First-principles data

## InGa<sub>3</sub>Al<sub>2</sub>Sb<sub>6</sub> (Cm)
revTPSS results
remark: doubtful: the gap is so narrow that the bands may be inverted
electron effective mass: 0.05 m_e

## LiCuO (Cmcm)
DFT-PBE results
volume per atom: 13.2 Å³ per atom
experiment: LiCuO (I4/mmm): volume 11.50 Å³/atom (diffraction)

## 2H-Ag
GFN1-xTB (tight binding) results
volume per atom: 18.9 Å³ per atom
experiment: volume 17.81 Å³/atom (diffraction)

## MoZrSe<sub>2</sub>Te<sub>2</sub>, 2D sheet
DFT (LDA) results
net magnetization: 0.00 μ_B/atom

## MgGa<sub>3</sub> (Pm-3m)
BLYP results
computed band gap: 0.00 eV

## RbAg<sub>2</sub>SbTe<sub>4</sub> (I-42m)
DFT (LDA) results
formation energy: -0.13 eV atom⁻¹

## ordered LaAl<sub>1.5</sub>In<sub>0.5</sub> (Pmm2)
DFT-PBE results
electronic DOS in a window of about ±0.2 eV centered on the Fermi energy: 0.537 states/eV per atom

## Ge, 2D sheet
PBE+D3(BJ) results
remark: without LO-TO splitting
maximum zone-center phonon frequency (no LO-TO splitting): 317 cm^-1

## Sc<sub>2</sub>AlGaO<sub>6</sub> (Cm)
DFT (LDA) results
computed lowest direct band-gap energy E<sub>dir</sub>: 3.944 eV

## AlBN<sub>2</sub> (P-4m2), (110)-plane biaxial strain: +1%
DFT-PBEsol results
wavenumber of the lowest-lying optical phonon at the Brillouin zone centre (negative if imaginary): 416.2 cm^-1
mean electronic dielectric constant ε<sub>∞</sub>: 4.889
static refractive index n(0) averaged over directions: 2.211

## Ba<sub>3</sub>TiO<sub>5</sub> (I4/mcm)
rigid-ion Morse (force field) results
remark: without LO-TO splitting
maximum zone-center phonon frequency (no LO-TO splitting): 817 cm^-1

## cubic TaC
DFT-PBE results
electronic DOS in a window of about ±0.2 eV centered on the Fermi energy: 0.315 states/eV per atom
average v<sub>F</sub>: 9.683 10⁵ m/s
arithmetic mean of the Voigt and Reuss shear moduli: 215.7 GPa
isotropic Young's modulus in the Voigt–Reuss–Hill (VRH) scheme: 530.0 GPa
stiffness matrix element C11: 713.5 GPa
stiffness matrix element C12: 131.2 GPa
experiment: shear modulus 216 GPa (room-temperature experiment of Brown et al. 1966), Young's modulus 560 GPa, C11 595 GPa (B1, single crystal, ultrasonics), C12 150 GPa (B1, single crystal, neutron data)

## K2MgGeO4 (F-43m)
DFT-PBE results
crystal density: 2.651 g cm⁻³
mean nearest-neighbour (NN) spacing: 2.207 angstrom
a-axis lattice constant: 8.430 angstrom
average Ge-site bond length (4 nearest neighbors): 1.753 angstrom

## SrCaSn<sub>2</sub>O<sub>6</sub> (P4/mmm)
DFT-PBEsol results
electron effective mass: 0.21 m_e

## LaSc<sub>2</sub>S<sub>4</sub>I (P4/mmm)
DFT-PBEsol results
formation energy: -1.81 eV atom⁻¹

## AlBNP (P-6m2), uniaxially strained by +2% along [11-20]
HSE06@PBE results
computed band gap: 0.47 eV

## TaTi<sub>3</sub>Si<sub>3</sub>Ge (Pm)
PET-OMAD-S (machine-learned potential) results
arithmetic mean of the Voigt and Reuss shear moduli: 94.33 GPa
isotropic Young's modulus in the Voigt–Reuss–Hill (VRH) scheme: 234.4 GPa
Voigt-Reuss-Hill Poisson ratio ν<sub>VRH</sub>: 0.243
isotropic aggregate V<sub>P</sub>: 6.423 km s⁻¹
shear sound speed (polycrystalline): 3.744 km s⁻¹
Debye temperature from elastic constants: 503.0 K

## Ge<sub>2</sub>Cr<sub>2</sub>O<sub>5</sub> (P-3m1)
MS2 results
electronic DOS in a window of about ±0.2 eV centered on the Fermi energy: 0.362 states/eV per atom
spin polarization around the Fermi energy: 56.55 %
maximum local spin moment: 2.276 μB

## ordered ZrGe<sub>0.75</sub>Sn<sub>0.25</sub> (P3m1)
DFT-PBEsol results
electronic DOS in a window of about ±0.2 eV centered on the Fermi energy: 0.622 states/eV per atom

## NaCsGeF<sub>6</sub> (F-43m)
DFT-PBEsol results
volume per atom: 17.0 Å³ per atom

## WN2 (Fd-3m)
DFT-PBE results
a-axis lattice constant: 8.575 angstrom
crystal density: 4.463 g cm⁻³
mean nearest-neighbour (NN) spacing: 1.857 angstrom
d<sub>min</sub>(W–first shell): 1.857 angstrom
d<sub>max</sub> from W to its first coordination shell: 1.857 angstrom
experiment: WN2 (hexagonal): density 7700 kg/m³

## Ru<sub>2</sub>B<sub>3</sub> (P6<sub>3</sub>/mmc), (0001)-plane biaxial strain: -1%
DFT-PBEsol results
a-axis lattice constant: 2.863 angstrom
c-axis length: 12.80 angstrom
crystal density: 8.575 g cm⁻³
mean nearest-neighbour (NN) spacing: 2.032 angstrom
d<sub>min</sub>(B–first shell): 1.827 angstrom
d<sub>max</sub> from B to its first coordination shell: 2.171 angstrom
experiment: unstrained Ru2B3 (P63/mmc): a = 2.905, c = 12.816 Å (neutron powder diffraction); unstrained Ru2B3 (hexagonal, P63/mmc): density 8.32 g/cm³ (theoretical density from lattice)

## SiGe (I-4m2), -2.4% biaxial strain in the (001) plane, other dimensions held
DFT-PBEsol results
wavenumber of the lowest-lying optical phonon at the Brillouin zone centre (negative if imaginary): 68.71 cm^-1

## LaBi<sub>3</sub> (Pm-3m)
MACE-MPA-0 (machine-learned potential) results
volume per atom: 31.5 Å³ per atom

## cubic BaTiO<sub>3</sub>
MS2 results
computed lowest direct band-gap energy E<sub>dir</sub>: 2.279 eV
experiment: band gap 3.41 eV (thermal gap from high-temperature equilibrium conductivity (above 600 C), conductivity minimum vs PO2)

## fluorite-type NiSi<sub>2</sub>, -4.5% uniaxial deformation along [001], cell otherwise fixed
PET-OMAD-S (machine-learned potential) results
E<sub>strained</sub> − E<sub>unstrained</sub>: 19.69 meV/atom
applied uniaxial stress (σ > 0 for tension): -11.12 GPa

## FeCoPtNi (Pmmm), +1.6% uniaxial strain along [001]
rSCAN results
computed band gap: 0.00 eV

## LiInW<sub>2</sub>O<sub>8</sub> (P2)
DFT-r2SCAN results
remark: doubtful: it includes the strain energy of another functional's geometry
formation energy: -2.29 eV atom⁻¹

## InGaS<sub>3</sub> (C2/m), (100)-plane biaxial strain: +1%
PET-OMat-S (machine-learned potential) results
volume per atom: 22.7 Å³ per atom

## TaNbTe<sub>5</sub> (Pm), P = 6 GPa
DFT-PBE results
volume per atom: 31.5 Å³ per atom

## Hf<sub>3</sub>ZrS<sub>5</sub>Se<sub>3</sub> (Pm), +4.5% uniaxial deformation along [100], cell otherwise fixed
GLLB-SC results
electron effective mass: 0.59 m_e

## HfMoN<sub>2</sub> (P-6m2), uniaxially strained by -1% along [1-100]
DFT (LDA) results
computed band gap: 0.00 eV